First-principles data

| Formula | Symmetry | Case | expt. | Functional | Result |
|---|---|---|---|---|---|
| α-WB | I41/amd | -3% biaxial strain in the (001) plane | unstrained WB (tetragonal, I41/amd): density 15.5 g/cm³; unstrained WB (α-MoB type, tetragonal, I41/amd): a = 3.115, c = 16.92 Å | LDA | unit cell dimension a 3.008 Å; c 17.26 Å; volumetric mass density 16.56 g/cm^3; mean nearest-neighbor separation 2.037 Å; smallest first-neighbour distance of boron 1.828 Å; maximum first-shell B–neighbour separation r_max 1.828 Å |
| ScSbNi2O6 | R3 | - | a = 5.163, c = 14.008 Å (powder, 20 K, synchrotron X-ray diffraction) | PBE+U | unit cell dimension a 5.225 Å; c 14.19 Å |
| H3TeCCl3 | P2_1/c | uniaxial strain ε = -2% along [010] | H3TeCCl3 (P21/c): a = 10.307 Å (crystal structure determination, on the paper's own axes) | r2SCAN+D3(BJ) | unit cell dimension a 10.33 Å; lattice parameter b 6.194 Å; c 10.66 Å; volumetric mass density 2.821 g/cm^3; mean nearest-neighbor separation 1.749 Å; smallest first-neighbour distance of chlorine 2.381 Å |
| Cs2PNO6 | Pm | +1% biaxial strain in the (100) plane | - | PBEsol | unit cell dimension a 5.031 Å; lattice parameter b 6.063 Å; c 7.766 Å; volumetric mass density 2.996 g/cm^3; mean nearest-neighbor separation 1.702 Å; smallest first-neighbour distance of cesium 2.995 Å |
| GaAlNSb | R3m | - | - | rVV10 | unit cell dimension a 3.202 Å; c 26.45 Å; volumetric mass density 4.931 g/cm^3; mean nearest-neighbor separation 2.134 Å |
| AlBN2 | P-6m2 | - | - | PBE+D3(BJ) | unit cell dimension a 2.874 Å; c 6.212 Å; volumetric mass density 2.460 g/cm^3; mean nearest-neighbor separation 1.659 Å |
| L10 PtZn | - | pressure: 12 GPa | PtZn (P4/mmm) at ambient pressure: a = 2.864, c = 3.51 Å (diffraction) | PBE | unit cell dimension a 2.827 Å; c 3.448 Å; volumetric mass density 15.69 g/cm^3; mean nearest-neighbor separation 2.640 Å; smallest first-neighbour distance of zinc 2.640 Å; maximum first-shell Zn–neighbour separation r_max 2.827 Å |
| double perovskite strontium copper tellurate | - | ε_biax = +0.8% in the (001) plane | unstrained Sr2CuTeO6 (I4/m): a = 5.431, c = 8.466 Å (diffraction) | r2SCAN | unit cell dimension a 5.467 Å; c 8.461 Å; volumetric mass density 6.072 g/cm^3; mean nearest-neighbor separation 2.076 Å; smallest first-neighbour distance of oxygen 1.913 Å; maximum first-shell O–neighbour separation r_max 1.994 Å |
| Hf2ZrMoN4 | P3m1 | ε_biax = -2% in the (0001) plane | - | PBEsol | unit cell dimension a 2.979 Å; c 11.54 Å; volumetric mass density 11.23 g/cm^3; mean nearest-neighbor separation 2.225 Å; smallest first-neighbour distance of molybdenum 2.184 Å; maximum first-shell Mo–neighbour separation r_max 2.217 Å |
| Ba2HfTe4 | I4/mmm | ε_biax = +0.8% in the (001) plane | - | PBEsol | unit cell dimension a 5.534 Å; c 17.16 Å; volumetric mass density 6.090 g/cm^3; mean nearest-neighbor separation 2.962 Å; smallest first-neighbour distance of tellurium 2.767 Å; maximum first-shell Te–neighbour separation r_max 2.872 Å |
| Ta5NbC6 | Pmmm | ε_biax = +3% in the (001) plane | - | PBE | unit cell dimension a 3.257 Å; lattice parameter b 4.617 Å; c 9.354 Å; volumetric mass density 12.63 g/cm^3; mean nearest-neighbor separation 2.250 Å; smallest first-neighbour distance of carbon 2.243 Å |
| 3R-YCuO2 | - | uniaxial strain ε = +1% along [0001] | unstrained YCuO2 (delafossite, R-3m): a = 3.533, c = 17.136 Å | PBEsol | unit cell dimension a 3.499 Å; c 17.10 Å; volumetric mass density 5.067 g/cm^3; mean nearest-neighbor separation 1.929 Å; smallest first-neighbour distance of copper 1.815 Å; maximum first-shell Cu–neighbour separation r_max 1.815 Å |